Calculated properties

Calculations on GaPO4 in I-4 (+2.4% uniaxial strain along [110]) with PBEsol yield a calculated smallest direct gap of 5.011 eV. In experiments on unstrained GaPO4 (P3121), the band gap is 7.1 eV.
With PBE, we obtain for trigonal ordered Ga₀.₆₂₅Sc₀.₃₇₅N in P3m1 a bulk elastic modulus of 152 GPa.
Calculations on Al4As3P in P-43m with PBEsol yield an electron band mass of 0.30 m₀.
With rev-vdW-DF2, we obtain for hexagonal W₅N₆ in P6₃/mcm an average DOS within approximately ±0.4 eV of the Fermi level of 0.150 states/eV per atom.
Calculations on trigonal Sn₄S₃SeTe₄ in P3m1 with revPBE+D3(BJ) (remark: doubtful: it includes the strain energy of another functional's geometry) yield a ΔH_f of -0.24 eV per atom.
Calculations on tetragonal ThInTe in P4/nmm with r2SCAN yield a ΔH_f of -0.97 eV per atom.
With HSE06@PBE, we obtain for orthorhombic HfSnO₄ in Cmmm (uniaxial [001] strain of -2.4%) a calculated E_g of 4.29 eV.
With r²SCANh, we obtain for rhombohedral Zn₂InAl₃O₈ in R3̄m ([11̄00]–[0001] shear strain: +3.6%) a calculated smallest direct gap of 4.458 eV.
With PET-OMat-S (machine-learned potential), we obtain for GeInSbSe4 in I-4m2 an atomic volume of 26.0 A^3/atom.
With LDA, we obtain for GaAlP2 in R3m an atomic volume of 20.1 A^3/atom.
Calculations on rock-salt cesium hydride in Fm3̄m with PET-OMat-S (machine-learned potential) yield a ΔH_f of -0.18 eV per atom. As measured, it has a formation enthalpy of -54.18 kJ/mol (298 K).
With PW91, we obtain for tetragonal CaIn₂Si₂ in P4mm an atomic volume of 28.4 A^3/atom.
With GLLB-SC, we obtain for orthorhombic Na₄AgCl₅ in Immm (remark: doubtful) a hole eff. mass (directional harmonic avg.) of 1.593 m₀.
Calculations on trigonal ZrTa₃Nb₄N₈ in P3m1 ((0001) in-plane biaxial strain of -0.75%) with PET-OMAD-S (machine-learned potential) yield an energy relative to the unstrained structure of 2.114 meV/atom and an average in-plane stress (tensile positive) of -4.333 GPa.
Calculations on InGaSe3 in R3c with MACE-MPA-0 (machine-learned potential) (remark: without LO-TO splitting) yield a highest optical phonon frequency at Γ of 206 cm⁻¹.
Calculations on InGaAlP3 in Cm (at 4 GPa) with PBE yield a total (electronic + ionic) dielectric constant of 12.0.